Computed values

LDA gives InP (indium phosphide) (P63/mmc, no. 194) an electronic DOS in a window of about ±0.2 eV centered on the Fermi energy of 0.360 states/eV per atom, an average Fermi velocity of 7.062 10⁵ m/s, a G_H of 29.87 GPa, an E_Hill of 80.24 GPa and a relative energy vs. the sphalerite-type polymorph of 242.2 meV per atom. Measurements on InP (F-43m) find a Young's modulus of 86 GPa. Measurements on InP (zincblende, F-43m) find a shear modulus of 36.5 GPa (isotropic polycrystal average).
PBE+D3(BJ) gives a 2D form of Bi3Sb3SeS2Te6 a theoretical minimum direct energy gap of 0.970 eV.
WC gives BaSnHf2O6 (Pmm2, no. 25) a theoretical minimum direct energy gap of 3.149 eV.
r2SCAN gives GeSiO3 (Pm-3m, no. 221) an E_form of -1.82 eV atom⁻¹.
TPSS predicts that KYCdN2 (P-4m2, no. 115) (remark: doubtful: it includes the strain energy of another functional's geometry) has an E_form of -0.33 eV atom⁻¹.
r2SCAN gives VSn2S2Se4 (C2/m, no. 12) a theoretical electronic band gap of 0.00 eV.
PBE predicts that CuSeS (Pca21) (+3% biaxial strain in the (001) plane, other dimensions held) has a mean NN distance of 2.305 Å, a shortest Se–neighbor distance in the first coordination shell of 2.219 Å and a maximum distance from Se to its first-shell neighbors of 2.219 Å.
LDA predicts that orthorhombic TiNiSi (under biaxial strain of +1.5% in the (100) plane) has an electronic DOS in a window of about ±0.4 eV centered on the Fermi energy of 0.598 states/eV per atom.
PBEsol predicts that PtCo3V2Si2 (Pm, no. 6) has a mean atomic volume of 12.0 A^3/atom.
r2SCAN gives Zn3InScO6 (R3m, no. 160) (+2% axial strain in the [11-20] direction) a theoretical electronic band gap of 1.43 eV.
PET-OMAD-S (machine-learned potential) gives Bi2Sb2P3Br3 (Cm) (remark: without LO-TO splitting) a highest Γ-point phonon frequency of 330 1/cm.
PBE gives ordered Sb2Se0.75Te0.25 (P3m1, no. 156) (under biaxial strain of -3.6% in the (0001) plane, other dimensions fixed) a theoretical electronic band gap of 0.00 eV.
mBJ predicts that LiBiO3 (lithium bismuthate) (C2/m, no. 12) (remark: doubtful) has an orientationally averaged effective hole mass (harmonic average) of 1.998 m_0.
WC predicts that NaSr2SiBr (P4mm, no. 99) has an electronic DOS in a window of about ±0.2 eV centered on the Fermi energy of 0.172 states/eV per atom.
Stillinger-Weber (force field) predicts that ordered CdS0.5Te0.5 (P3m1, no. 156) (under biaxial strain of +3% in the (0001) plane, other dimensions fixed) (remark: without LO-TO splitting) has a highest Γ-point phonon frequency of 328 1/cm.
PET-MAD-S 1.6 (machine-learned potential) gives Hf2NbMo2C5 (I4/mmm, no. 139) a mean atomic volume of 11.3 A^3/atom.
PBE+D3(BJ) predicts that CdSe (cadmium selenide) (P63/mmc, no. 194) has a B_0 of 68 GPa. In experiments on CdSe (wurtzite, P63mc), the bulk modulus is 53 GPa.
MS2 gives ordered In0.25Ga0.75P (R3m, no. 160) (under biaxial strain of +3% in the (0001) plane, other dimensions fixed) an orientationally averaged effective hole mass (harmonic average) of 0.239 m_0.
PBEsol predicts that FeCoO2 (P3m1, no. 156) (-0.75% axial strain in the [0001] direction) (remark: doubtful) has an average lateral strain of 0.254 %.
LDA gives TaV2N3 (P-6m2) a mean atomic volume of 9.0 A^3/atom.
PBEsol gives ThOS (thorium oxysulfide) (P4/nmm, no. 129) a mean atomic volume of 17.3 A^3/atom. Experimentally, it has a volume of 17.66 Å³/atom (diffraction).
r2SCAN predicts that ThAu (Cmcm, no. 63) (under biaxial strain of -3% in the (001) plane) has an electronic DOS in a window of about ±0.2 eV centered on the Fermi energy of 0.979 states/eV per atom, an average Fermi velocity of 3.504 10⁵ m/s, an E(ε) − E(0) of 17.82 meV per atom and a mean in-plane stress σ_∥ (positive = tensile) of -3.812 GPa.
r²SCAN+rVV10 gives ScB5N6 (Amm2, no. 38) a theoretical electronic band gap of 1.46 eV.
HSE06 gives a 2D form of Ti2N2FBr (in-plane ε_xx = ε_yy = +1.5%) a theoretical electronic band gap of 1.58 eV.